In the lab, Ga2Zr (Cmmm) shows a volume of 17.69 Å³/atom (diffraction). With r²SCAN, we obtain for Ga2Zr [Cmcm] a volume of 18.3 Å^3/atom.

With r²SCAN, we obtain for AgIrSn4 [P4/mmm] a volume of 23.4 Å^3/atom.

Calculations on AgZn2Zr [P4/mmm] with r²SCAN yield a volume of 16.9 Å^3/atom.

With MS2, we obtain for GeInTi6 [P-6m2] a volume of 16.8 Å^3/atom.

Calculations on LaNi2Ga [P63/mmc] with r2SCAN-L yield a volume of 18.3 Å^3/atom.

With r²SCAN, we obtain for Au2PtZn [P4/mmm] a volume of 15.9 Å^3/atom.

Calculations on AlO4V [F-43m] with PET-OMAD-S (machine-learned potential) yield a volume of 21.1 Å^3/atom.

Calculations on AgCNO [Cmcm] (-2% biaxial strain in the (100) plane) with DFT-LDA (remark: doubtful: it relaxed to a cell whose proportions differ from the given one's by over 8%) yield a volume of 13.5 Å^3/atom.

Calculations on ZrTiSi2O8 [C222] with GGA-PBEsol yield a volume of 10.7 Å^3/atom.

Calculations on SSeTe4Zr2 [Pm] with DFT-LDA yield a volume of 25.2 Å^3/atom.

Calculations on CdCu2S2Se2Ti [Fmm2] with r2SCAN+rVV10 yield a volume of 21.3 Å^3/atom.

With r2SCAN+D3(BJ)-ATM, we obtain for C3SiTiV [P3m1] (at 6 GPa) a volume of 11.2 Å^3/atom.

With r2SCAN+SOC, we obtain for HfIn6Mg2Zr3 [I4mm] (at 1.5 GPa) a volume of 21.6 Å^3/atom.

Calculations on BiI6Rh [C2] with rVV10 yield a volume of 38.7 Å^3/atom.

Calculations on CaS2 [Immm] with DFT-LDA yield a volume of 21.6 Å^3/atom.

With r²SCAN, we obtain for As3In5PSb [R3m] a volume of 29.2 Å^3/atom.

In the lab, AlNaSe2 (C2/c) shows a volume of 24.88 Å³/atom (diffraction). With PET-OMat-S (machine-learned potential), we obtain for AlNaSe2 [C2] a volume of 38.0 Å^3/atom.

Calculations on ClHSZr [R3m] with PET-OMat-S+D3(BJ) (machine-learned potential) yield a volume of 16.6 Å^3/atom.

With HISS, we obtain for LiNbO3-type ZnGeO3 [R3c] a volume of 9.3 Å^3/atom.

Calculations on Al6CoLa [P4/mmm] with GGA-PBEsol yield a volume of 18.2 Å^3/atom.

Calculations on S2Zr [R-3m] (-3% biaxial strain in the (0001) plane) with vdW-DF2 yield a volume of 24.2 Å^3/atom.

Calculations on Al4CuSi [R-3m] with OFR2 yield a volume of 16.7 Å^3/atom.

Calculations on V2W [P-3m1] with PET-MAD-S 1.6 (machine-learned potential) yield a volume of 14.4 Å^3/atom.

In the lab, As2Fe (Pnnm) shows a volume of 15.19 Å³/atom (diffraction). With GGA-PBEsol, we obtain for löllingite (As2Fe) a volume of 14.7 Å^3/atom.